{"compound": "NaCl-type calcium sulfide", "method": "PBE", "mean atomic volume [Å3/atom]": 23.5, "experiment": "volume 23.03 Å³/atom (diffraction)"}
{"compound": "C40 chromium disilicide", "method": "r2SCAN", "a [angstrom]": 4.366, "lattice constant c [angstrom]": 6.316, "experiment": "a = 4.428, c = 6.369 Å (hexagonal C40)"}
{"compound": "trigonal Ge5Si2C", "space_group": "P3m1, no. 156", "system": "(11-20)-oriented surface, 5.6 Å film", "method": "PBE", "computed band gap Eg [eV]": 0.00}
{"compound": "Mo3InSe3", "space_group": "P63/m", "system": "(0001) surface, 4.5 Å film", "method": "PBEsol", "mean nearest-neighbor separation [angstrom]": 2.566, "extent of the slab's atomic coordinates along the surface normal [angstrom]": 2.415, "minimum atomic pair distance r_min [angstrom]": 2.507}
{"compound": "orthorhombic InAlPAs", "space_group": "Pmm2, no. 25", "system": "neutral Al vacancy, 32-atom cell, from the pure elements", "method": "PET-OMat-S (machine-learned potential)", "formation energy [eV]": 4.06}
{"compound": "orthorhombic RbYCdN2", "space_group": "P222, no. 16", "method": "optB88-vdW", "electron effective mass [m0]": 0.31}
{"compound": "MgZnSi2As4", "space_group": "I-4", "method": "PET-OMat-S+D3(BJ) (machine-learned potential)", "G_VRH [GPa]": 34.84, "VRH Young's modulus [GPa]": 89.41, "maximum zone-centre phonon frequency ω_max of the modelled cell [1/cm]": 394.8, "polycrystalline Poisson's ratio ν (Hill average)": 0.283, "polycrystalline longitudinal sound velocity [km/s]": 5.271, "transverse sound velocity vt of the polycrystalline aggregate [km/s]": 2.898}
{"compound": "Ga2TeSe", "system": "neutral antisite Se on the Ga sublattice (next to 1 Ga and 3 Te) in a sheet, 64-atom cell", "method": "PBE", "net μ_spin per cell [μ_B]": 1, "highest spin moment of any atom [μ_B]": 0.196}